DFT results

Calculations on cubic MgLa3O [No. 221] with PET-OMAD-S (machine-learned potential) yield a V/N of 26.4 Å3/atom.
Calculations on tetragonal Be2CuAlTe4 [No. 121] with r2SCAN yield a V/N of 25.0 Å3/atom.
Calculations on monoclinic Ga3BP2Sb2 [No. 8] with HSE06 (remark: doubtful) yield a calculated lowest direct bandgap of 0.356 eV.
With MACE-MPA-0 (machine-learned potential), we obtain for tetragonal YbBi2O4I [No. 123] a second-order elastic constant C11 of 98.87 GPa, a second-order elastic constant C12 of 66.42 GPa, a second-order elastic constant C13 of 16.76 GPa, a second-order elastic constant C33 of 39.08 GPa and a second-order elastic constant C44 of 0.18 GPa.
Calculations on cubic RuAgP [No. 216] with MS1 yield an E_f of 0.16 eV atom⁻¹.
Calculations on monoclinic HfTa2CrC4 [No. 12] with r2SCAN+rVV10 (remark: doubtful: it includes the strain energy of another functional's geometry) yield an E_f of -0.66 eV atom⁻¹.
Calculations on monoclinic Fe2Pt3Co7 [No. 12] with r2SCAN+rVV10 yield a density of states N(E) averaged over approximately EF ± 0.4 eV of 0.714 states/eV per atom, a spin polarization near the Fermi level of -64.24 % and a largest on-site spin moment of 3.173 μ_B.
Calculations on tetragonal Cd2InVAs4 [No. 82] (+0.75% isotropic strain within the (001) plane) with PET-OMat-S (machine-learned potential) yield a V/N of 27.4 Å3/atom.
Calculations on rhombohedral VCoNiSi3 [No. 160] (+2.25% uniaxial strain parallel to [1-100]) with PBEsol yield a refractive index at a wavelength of 193 nm of 1.661 and an extinction coefficient at 193 nm of 2.680.
In the lab, Ni3Se4 (C2/m) shows a volume of 16.79 Å³/atom (diffraction). Calculations on rhombohedral trinickel tetraselenide [No. 166] with r2SCAN+rVV10 yield a V/N of 17.1 Å3/atom.
Calculations on In5SbS4Te5 [P3m1] (on the lattice of Bi5SbS4Te5) with GAM yield a density of states N(E) averaged over approximately EF ± 0.4 eV of 0.317 states/eV per atom.
Calculations on rhombohedral Pb4ZnSe3Te2 [No. 166] with r2SCAN yield a calculated bandgap of 0.46 eV.